First-principles data

Calculations on Ag2HgGeTe2S2 (space group C2) with HSE06 yield a calculated direct band gap of 0.74 eV and a calculated SOC-corrected band gap of 0.62 eV.
Calculations on LiSbTeO6 (space group P-31c) with HSE06 yield a calculated direct band gap of 4.57 eV.
Calculations on CaFeOSe (space group Pnma) with HSE06 yield a calculated direct band gap of 3.10 eV. Measurements on CaFeOSe (polar orthorhombic layered polymorph (Cmc21)) find a band gap of 2.11 eV (powder, diffuse reflectance UV-visible spectroscopy).
Calculations on Sr2GaGeN (space group P21/m) with r²SCAN yield a calculated direct band gap of 0.90 eV.
Calculations on Mg3Al2Se6 (space group R-3m) with HSE06 yield a calculated direct band gap of 2.14 eV, a calculated SOC-corrected band gap of 2.00 eV, a ρ of 3.84 g/cm3 and an energy above the lowest-energy combination of other phases of 23 meV per atom.
Calculations on β-NaN3 with r²SCANh yield a calculated direct band gap of 5.74 eV, a ρ of 1.88 g/cm3 and an energy above the lowest-energy combination of other phases of -42 meV per atom. In the lab, NaN3 (R-3m) shows a density of 1.846 g/cm³ (F5_1, trigonal).
Calculations on HgCd2Te2Se (space group Cmc2_1) with HSE06 yield a calculated direct band gap of 1.01 eV.
With r²SCAN+U, we obtain for BaCo2Si2O7 (space group C2/c) a calculated direct band gap of 3.54 eV.
Calculations on Ba2PrAlSe5 (space group Cmc2_1) with HSE06 (remark: 4f levels left out) yield a calculated direct band gap of 2.46 eV.
With HSE06, we obtain for SmZnPO (space group R-3m) (remark: 4f levels left out) a calculated direct band gap of 2.19 eV and a calculated SOC-corrected band gap of 2.00 eV.
Calculations on BiGaO3 (space group Pcca) with HSE06 yield a calculated direct band gap of 3.18 eV, a ρ of 7.74 g/cm3 and an energy above the lowest-energy combination of other phases of 15 meV per atom.
Calculations on AsSe2 (space group C2) with r²SCAN yield a calculated direct band gap of 1.66 eV.
Calculations on GaGeO3 (space group P-31m) with HSE06 yield a calculated direct band gap of 3.86 eV.
With HSE06, we obtain for wolframite-type ScNbO4 a calculated direct band gap of 5.16 eV. When it is measured, the band gap is 4.8 eV (monoclinic wolframite-type, powder, UV-vis diffuse reflectance).
With HSE06, we obtain for α-spodumene (LiAlSi2O6) a calculated direct band gap of 7.65 eV, a ρ of 3.17 g/cm3 and an energy above the lowest-energy combination of other phases of 30 meV per atom. Experiment gives LiAlSi2O6 (C2/c) a density of 3.188 g/cm³ (spodumene, 298 K, X-ray).
With HSE06, we obtain for NaGaSi2O6 clinopyroxene a calculated direct band gap of 6.56 eV.
Calculations on 2H delafossite AgCoO2 with r²SCAN+U yield a calculated direct band gap of 2.39 eV.
Calculations on K3Se2S (space group P-62m) with HSE06 yield a calculated direct band gap of 2.23 eV.
Calculations on Ga2SiS (space group I-42d) with HSE06 yield a calculated direct band gap of 2.18 eV, a ρ of 3.82 g/cm3 and an energy above the lowest-energy combination of other phases of 60 meV per atom.
Calculations on In2O3 (space group Pnma) with HSE06 yield a calculated direct band gap of 1.84 eV and a calculated SOC-corrected band gap of 1.71 eV. In the lab, In2O3 (Ia-3) shows a band gap of 2.89 eV and a band gap of 2.8 eV (indirect).
With HSE06, we obtain for BeSnAsP (space group Cc) a calculated direct band gap of 1.55 eV.
With HSE06, we obtain for Sn2WO5 (space group P21/c) a calculated direct band gap of 2.90 eV.
Calculations on In4AsP3 (space group Amm2) with HSE06 yield a calculated direct band gap of 1.10 eV.
With HSE06, we obtain for Ta3O7F (space group Cmm2) a calculated direct band gap of 4.63 eV.
Calculations on SrIr2P2 (space group P3221) with HSE06 yield a calculated direct band gap of 0.64 eV.
Calculations on BaZr(BO3)2 (space group R-3c) with HSE06 yield a calculated direct band gap of 6.15 eV, a ρ of 4.36 g/cm3 and an energy above the lowest-energy combination of other phases of -26 meV per atom.
Calculations on Sr2IrO5 (space group Pnma) with HSE06 yield a calculated direct band gap of 2.01 eV.
Calculations on cubic Lu2Ge2O7 with r²SCAN yield a calculated direct band gap of 4.45 eV.
Calculations on BaMgO2 (space group P3121) with PBE0 yield a calculated direct band gap of 5.59 eV, a ρ of 4.76 g/cm3 and an energy above the lowest-energy combination of other phases of 45 meV per atom.
Calculations on AgCdInSe3 (space group Cm) with HSE06 yield a calculated direct band gap of 0.74 eV and a calculated SOC-corrected band gap of 0.71 eV.
Calculations on Dy3SbO3 (space group C2/m) with r²SCAN0 (remark: 4f levels left out) yield a calculated direct band gap of 2.28 eV.
With HSE06, we obtain for LiSm2OsO6 (space group P2_1/c) (remark: 4f levels left out) a calculated direct band gap of 2.42 eV and a calculated SOC-corrected band gap of 2.30 eV.